Simulation summary

Crystal & Space group & System & observed & Functional & Remark & Theoretical electronic band gap [eV] \\
\hline
trigonal CaSb$_2$Zn$_2$ & P-3m1 & (11-20) facet, 4.4 Å slab & bulk CaSb2Zn2 (P-3m1): band gap 0.26 eV (polycrystal, thermal gap from the Seebeck maximum) & DFT-LDA & - & 1.5 \\
cubic lead difluoride & - & (111) facet, 10.2 Å slab & bulk PbF2 (Fm-3m): band gap 5.84 eV (298 K, reflectance) & HSE06@PBE & - & 5.6 \\
orthorhombic Pb$_2$SSe$_2$Sn & Fmm2 & - & - & DFT (PBEsol) & doubtful: the gap is so narrow that the bands may be crossed or inverted & 0.0 \\
orthorhombic ordered CdBr$_{1.5}$Cl$_{0.5}$ & Fmm2 & - & - & DFT (PBE) & - & 2.5 \\
monoclinic ordered HfS$_{0.5}$Se$_{1.5}$ & Pm & - & HfS0.5Se1.5 (alloy, P-3m1): band gap 1.35 eV (300 K, optical absorption edge) & r2SCAN+D3(BJ) & - & 0.8 \\
rhombohedral thallium arsenic selenide (Tl$_3$AsSe$_3$) & R3m & (11-20) facet, 4.9 Å slab & bulk Tl3AsSe3 (R3m): band gap 1.3 eV & HSE06@PBE & - & 2.4 \\
orthorhombic ordered Ge$_{0.25}$Si$_{0.75}$ & Pmma & - & - & optB88-vdW & - & 0.5 \\
rhombohedral Li$_2$NbO$_6$Ta & R-3 & (11-20) facet, 5.2 Å slab & - & HSE06@PBE & - & 5.3 \\
monoclinic GeNa$_4$S$_6$Si & Cm & - & - & PBEsol0 & - & 4.1 \\
rhombohedral K$_2$O$_6$S$_2$Zn & R-3m & - & - & mBJ & - & 7.0 \\
TiNiGe & Pnma & (010) surface, 7.5 Å film & - & r2SCAN meta-GGA & - & 0.0 \\
monoclinic Hf$_2$O$_8$SiSn & P2 & - & - & HSE06@PBE & - & 5.4 \\
trigonal BaO$_9$Sn$_3$Sr$_2$ & P-3m1 & - & - & DFT-LDA & - & 1.5 \\
tetragonal WSi2 & I4/mmm & (100) surface, 4.8 Å film & WSi2 (hexagonal, P6222): band gap 0.4 eV (film, resistivity vs temperature) & WC & - & 0.0 \\
monoclinic ordered Ge$_{1.5}$Si$_{3.5}$C & Cm & - & - & GFN1-xTB (tight binding) & - & 0.0 \\
2H-tungsten disulphide & P6$_3$/mmc & - & band gap 1.35 eV (indirect) & rev-vdW-DF2 & - & 1.0 \\
Janus SSeSn & P3m1 & 2D form, 4-layer & SSeSn (alloy, P-3m1): band gap 1.59 eV (nanostructure, diffuse reflectance) & HSE06@PBE & - & 1.1 \\
monoclinic Cd$_2$HgSe$_4$Zn & Pc & - & - & HSE06 hybrid DFT & - & 1.1 \\
rhombohedral gallium(II) telluride (GaTe) & R3m & 2D form, 3-layer & GaTe (C2/m): band gap 1.67 eV (nanostructure, 4 layers, room-temperature photoluminescence peak) & HSE06@PBE & - & 1.3 \\
orthorhombic Ba$_3$O$_8$SrZr$_2$ & Amm2 & - & - & HSE06@PBE & - & 5.1 \\
S$_3$Sb$_2$Sc$_2$SeTe$_2$ & - & 2D form & - & DFT-LDA & - & 1.4 \\
tetragonal MoO$_{10}$P$_2$W & P4mm & - & - & DFT (PBE) & - & 0.0 \\
rhombohedral ordered Sn$_{0.25}$Si$_{0.75}$C & R3m & - & - & HSEsol & - & 1.3 \\
Ca$_2$F$_6$Sr & - & (110) surface slab, ≈10-Å-thick layer, film plane {111} in the underlying cubic frame & - & PBE0@PBE & - & 9.2 \\
rammelsbergite (nickel diarsenide) & Pnnm & (010) facet, 14.4 Å slab & bulk NiAs2 (β, rammelsbergite, marcasite type, Pnnm): band gap 0.05 eV (ceramic, thermal gap, approximate, from data at 400-500 K, resistivity vs temperature) & DFT-LDA & - & 0.0 \\
alpha-copper indium selenide & - & (110) facet, 6.1 Å slab & bulk CuInSe2 (chalcopyrite, I-42d): band gap 1.04 eV & HSE06 hybrid DFT & - & 1.6 \\
monoclinic Ge$_2$N$_4$Sn & Pm & - & - & HSE06@PBE & - & 2.4 \\
orthorhombic CdPbSeSn$_2$Te$_3$ & Pmmm & - & - & HSE03 & - & 0.0 \\
cubic potassium tetrahydroborate & F-43m & - & - & DFT (PBE) & - & 6.2 \\
orthorhombic AlGa$_2$N$_3$ & Fmm2 & - & AlGa2N3 (alloy, P63mc): band gap 4.09 eV (film, photoluminescence peak) & r2SCAN+rVV10 & - & 1.6 \\
ZnTi4As4Se & I4/mmm & (001) surface, 7.6 Å film & - & DFT (PBEsol) & - & 0.0 \\
rhombohedral ordered GeSe$_{0.75}$S$_{0.25}$ & R3m & - & GeSe0.75S0.25 (alloy, Pnma): band gap 1.27 eV (nanostructure, diffuse reflectance) & DFT-LDA & - & 0.4 \\